Calculated properties

[PBEsol] orthorhombic Ni5Al3 [Cmmm], -3% equibiaxial strain in (001) (remark: doubtful: the k-mesh, or the interpolation on it, may be too coarse): electronic DOS in a window of about ±0.2 eV centered on the Fermi energy = 0.489 states/eV per atom
[PBEsol] tetragonal MnFePtNi [P4mm]: enthalpy of formation = -0.06 eV/atom
[r2SCAN] Ag6AsPS6 [R3], +2.4% uniaxial strain along [0001]: orientationally averaged effective hole mass (harmonic average) = 0.578 m_0
[r2SCAN] triclinic Ba2Mn7F18 [P-1]: maximum spin magnetic moment on a single atom = 4.620 Bohr magnetons
[rigid-ion Morse (force field)] MgTiO3 [C2/c]: Voigt–Reuss–Hill shear modulus = 40.81 GPa, VRH Young's modulus = 103.0 GPa, VRH Poisson's ratio = 0.262, longitudinal sound velocity vl (polycrystalline) = 6.165 km/s, polycrystalline shear wave velocity = 3.500 km/s, Debye temperature from elastic constants = 506.3 K [expt.: MgTiO3 (R-3): Debye temperature 687 K (from elastic constants, from the density and sound velocities measured by Liebermann); MgTiO3 (ilmenite structure, R-3): longitudinal speed of sound 8.38 km/s (polycrystal), transverse speed of sound 4.49 km/s (polycrystal)]
[PBEsol] monoclinic RbLiMn3O6 [C2]: magnetic moment = 0.45 μB/atom
[PBE] wurtzite GeC [P63mc]: theoretical direct band gap = 2.752 eV
[HSE06@PBE] monoclinic GeSi2N4 [P2_1/m], -3% equibiaxial strain in (001): theoretical VBM–CBM gap = 5.39 eV
[LDA] rhombohedral BiSbTe3 [R3m], [11-20], [1-100] shear strain component = +2.25%: ΔE vs. the undeformed cell = 1.647 meV/atom, shear stress σs = 0.731 GPa
[PBE] La2YAlO6 [Pm] (remark: doubtful): orientationally averaged effective hole mass (harmonic average) = 2.513 m_0
[BLYP] hexagonal HfMoS4 [P-6m2] (remark: doubtful: it includes the strain energy of another functional's geometry): enthalpy of formation = -0.98 eV/atom
[PBEsol] orthorhombic CaLaAuSi3 [Amm2] (remark: doubtful): electronic DOS in a window of about ±0.4 eV centered on the Fermi energy = 0.407 states/eV per atom